Compound; Space group; Theory; Remark; Heat of formation [eV per atom]; expt.
Fe5Co3PtNi intermetallic; P4mm; WC; doubtful: it includes the strain energy of another functional's geometry; -0.02; -
TiNi2Ga intermetallic; P4/mmm; DFT (LDA); -; -0.47; TiNi2Ga (Fm-3m): formation enthalpy = -170 kJ/mol, or -0.4405 eV/atom (298 K, direct reaction calorimetry)
ordered Rb0.5Na0.5PbP; P3m1; r²SCAN+SOC; -; -0.34; -
ordered Ba0.5Sr0.5CaZnN2; Amm2; DFT-r2SCAN; -; -0.68; -
YZnAl intermetallic; P6_3/mmc; DFT-r2SCAN; -; -0.52; -
Hf4Ge3Sn; Cmm2; LAK; doubtful: it includes the strain energy of another functional's geometry; -0.22; -
Cs2CeCl6; P-3m1; PBEsol+D3(BJ); -; -2.21; Cs2CeCl6 (phase not stated): formation enthalpy = -1974.1 kJ/mol (298 K)
CuAlS2; R-3m; DFT-r2SCAN; -; -0.86; -
InGaAl2BAs5; Cm; PET-OMAD-S (machine-learned potential); -; -0.18; -
Cs2HfO3 (cesium hafnium oxide); Cmce; MACE-MPA-0 (machine-learned potential); -; -2.58; -
CsBaH3 (cesium barium hydride); Pm-3m; DFT-r2SCAN; -; -0.40; -
Pd12AuPb3; P4/mmm; PET-OMat-S (machine-learned potential); -; -0.23; -
LaAuIn5; P4/mmm; r²SCAN+SOC; -; -0.46; -
ordered NbPtSe2.5Te1.5; P3m1; r²SCAN+rVV10; -; -0.55; -
RbLiAuBr4 (rubidium lithium gold bromide); Pmmm; DFT-PBEsol; -; -1.05; -
Ti2SiPTe2; P-4m2; LAK; doubtful: it includes the strain energy of another functional's geometry; -0.63; -